rev-vdW-DF2 predicts that Si4GeC3 (P3m1) (remark: doubtful: it includes the strain energy of another functional's geometry) has an E_form of 0.04 eV atom⁻¹.

PW91 gives Na2TaNbO6 (R-3) (remark: doubtful: it includes the strain energy of another functional's geometry) an E_form of -2.61 eV atom⁻¹.

DFT (PBEsol) predicts that BaSi (Cmcm) has an E_form of -0.48 eV atom⁻¹. When it is measured, the formation enthalpy is -100 kJ/mol, or -0.519 eV per atom (give or take 0.03, by Knudsen effusion).

MACE-MPA-0+D3(BJ) (machine-learned potential) gives CaMgO4 (P21/c) an E_form of -2.06 eV atom⁻¹.

DFT (r2SCAN) gives Ga2Te5 (I4/m) an E_form of -0.31 eV atom⁻¹.

TPSS gives γ-InSe (R3m) (remark: doubtful: it includes the strain energy of another functional's geometry) an E_form of -0.50 eV atom⁻¹. When InSe (R3m) is measured, the formation enthalpy is -118 kJ/mol, or -0.611 eV per atom (at 298 K).

PET-OMat-S (machine-learned potential) gives NaGaTe2 (I4/mcm) an E_form of -0.59 eV atom⁻¹.

DFT (LDA) gives Nb3W3C5 (Cm) (remark: doubtful: it includes the strain energy of another functional's geometry) an E_form of -0.31 eV atom⁻¹.